Simulation summary

With DFT (PBEsol), we obtain for rhombohedral ordered AlAs0.5P0.5 (No. 166) (remark: without LO-TO splitting) a highest Γ-point phonon frequency of 324 cm⁻¹.
Calculations on wurtzite boron phosphide with DFT (PBEsol) (remark: without LO-TO splitting) yield a highest Γ-point phonon frequency of 808 cm⁻¹. Experiment gives BP (zinc blende, F-43m) a highest zone-centre phonon of 794 cm⁻¹ (300 K, Raman scattering).
Calculations on NbMo2 (I4/mmm) with DFT (PBEsol) (remark: without LO-TO splitting) yield a highest Γ-point phonon frequency of 262 cm⁻¹.
With PET-OMAD-S (machine-learned potential), we obtain for γ-molybdenum monocarbide (remark: without LO-TO splitting) a highest Γ-point phonon frequency of 589 cm⁻¹.
With PET-OMat-S (machine-learned potential), we obtain for tetragonal Al3AgPtRh (No. 99) (remark: without LO-TO splitting) a highest Γ-point phonon frequency of 332 cm⁻¹.
With PET-OMAD-S (machine-learned potential), we obtain for trigonal Ga3P2N (No. 156) (remark: without LO-TO splitting) a highest Γ-point phonon frequency of 557 cm⁻¹.
With DFT (PBEsol), we obtain for anatase titania (-1% (001) biaxial strain) (remark: without LO-TO splitting) a highest Γ-point phonon frequency of 645 cm⁻¹. In experiments on unstrained TiO2 (anatase, I41/amd), the highest zone-centre phonon is 639 cm⁻¹ (powder, Raman).
Calculations on tetragonal ordered RuGe0.5Si0.5 (No. 123) with DFT (PBE) (remark: without LO-TO splitting) yield a highest Γ-point phonon frequency of 390 cm⁻¹.